Calculations on Ag1 Cs3 Mo1 O8 W1 (space group No. 156) (on the lattice of Cs3NaMoWO8) with DD-RSH-CAM yield a computed direct band gap of 7.964 eV.
With OFR2, we obtain for PtCu (space group P4mm) an electronic density of states near the Fermi level (within about 0.2 eV) of 0.863 states/eV per atom.
With OFR2, we obtain for Al (space group Fm-3m) (-3.6% uniaxial strain along [111]) an electronic density of states near the Fermi level (within about 0.2 eV) of 0.365 states/eV per atom, a mean Fermi velocity ⟨vF⟩ of 14.74 10⁵ m/s, a Drude plasma energy ħω_p averaged over directions of 12.23 eV, an intraband plasma energy for polarisation parallel to the basal plane of 12.45 eV, a c-axis unscreened plasma energy of 11.79 eV and a bulk resistivity × MFP, directional mean of 5.284 10⁻¹⁶ Ω m². In experiments on unstrained Al (Fm-3m), the plasma energy is 14.76 eV (Drude fit to measurements, epsilon infinity taken as 1), the plasma energy is 14.98 eV and the product of resistivity and mean free path is 7.6 10⁻¹⁶ Ω m² (single crystal, by Fuchs' model, residual resistivity against thickness). In experiments on unstrained Al (fcc, Fm-3m), the plasma energy is 14.75 eV (optical).
With LDA, we obtain for MgCaRh2Ge2 (space group P4mm) a ΔHf of -0.68 eV per atom.
With r2SCAN+SOC, we obtain for hafnium digermanide (space group No. 63) (+2% uniaxial strain along [001], other dimensions held) an electronic density of states near the Fermi level (within about 0.2 eV) of 0.256 states/eV per atom.
With DD-r2SCANH, we obtain for C5 Si4 Ti1 (space group No. 44) a computed band-gap energy of 2.17 eV.
With SCAN0, we obtain for GeSiN2O (space group Cc) a computed direct band gap of 6.550 eV.
With HSE06, we obtain for Ge2 Nb1 Si2 W1 (space group No. 65) (remark: doubtful: it includes the strain energy of another functional's geometry) a ΔHf of -0.27 eV per atom.
With LDA, we obtain for Cs2AgAuTiS4 (space group C222) (at 2 GPa) a computed band-gap energy of 1.16 eV.
With HSE06, we obtain for Ga1 K1 S3 Se1 Sn1 (space group No. 1) a lowest ω_opt(Γ) (< 0 if imaginary) of 58.39 cm^-1.
With PBEsol, we obtain for Ga1 Pd1 Y2 (space group No. 38) a volume per atom of 22.3 A^3/atom.
With PET-MAD-S 1.6 (machine-learned potential), we obtain for Cu2 Se2 Si1 Sr1 Te2 (space group No. 5) (on the lattice of BaCu2SiSe2Te2) a lowest ω_opt(Γ) (< 0 if imaginary) of 38.67 cm^-1.